Formula; Symmetry; Theory; Calculated largest energy gap near the Fermi level [eV]; Calculated E_gap (HOMO-LUMO) [eV]; measured
LiNb3O8; P1; RS-DDH; 4.370; 4.370; LiNb3O8 (P21/c): band gap 3.71 eV (powder, diffuse reflectance)